Simulation summary

Compound	Symmetry	System	experiment	Method	Remark	Calculated minimum direct band gap [eV]
Al1 In1 O3	P6₃/mmc	-	-	HSE06 hybrid DFT	-	4.339
ordered MoS₀.₂₅Te₁.₇₅	Pm	-	-	HSE06@PBE	-	1.090
ScSbSe2Te	-	sheet	-	DFT (PBEsol)	-	1.303
B1 yttrium mononitride	-	-	smallest direct gap 1.45 eV (powder, optical absorption edge)	DFT (PBE)	-	0.602
Ba2 O6 Sn1 Zr1	P4/mmm	uniaxially strained by +2% along [110]	unstrained BaZr0.5Sn0.5O3 (alloy, Pm-3m): band gap 4.2 eV (UV-vis diffuse reflectance at room temperature)	DFT (PBEsol)	-	3.470
ordered BaHg₀.₅Zn₀.₅O₂	P4/mmm	-2% isotropic strain within the (001) plane	-	HSEsol	-	1.911
ordered Mg₀.₅Zn₀.₅Se	R3m	-	-	HSE06@PBE	-	2.646
Al1 Ga1 N5 Y3	Cm	-	-	r2SCAN meta-GGA	-	1.879
tetragonal Rb₂KScF₆	-	-	-	r2SCAN meta-GGA	-	7.604
stishovite (silicon dioxide)	P4₂/mnm	applied [001]–[110] shear of +2.25%	unstrained SiO2 (P42/mnm): optical gap 8.75 eV (single crystal, 290 K, optical absorption threshold)	HSE06@PBE	-	7.726
ordered Mg₀.₅Cd₀.₅SnO₃	Pmn2₁	+0.75% isotropic strain within the (001) plane	-	DFT-LDA	-	1.316
Bi2 Ge1 S4	-	sheet	-	SCAN	doubtful: the gap is so narrow that the bands may be crossed or inverted	0.605
zinc-blende ZnS	F4̄3m	+1% [110] uniaxial strain, lateral dimensions fixed	unstrained ZnS (sphalerite, F-43m): band gap 3.6 eV	HSE06@PBE	-	3.080
Pb2TiSnO6	P4mm	-	-	LDA+U	-	2.362
ordered SnSe₁.₂₅S₀.₇₅	Cm	(010) biaxial strain, ε∥ = +2%, ε⊥ = 0	-	LAK	-	0.948
MgZn4O5	R3m	-0.75% biaxial strain in the (0001) plane	Zn0.8Mg0.2O (alloy, Fm-3m): smallest direct gap 4.73 eV (film, abstract says band gap)	DFT (PBE)	-	0.968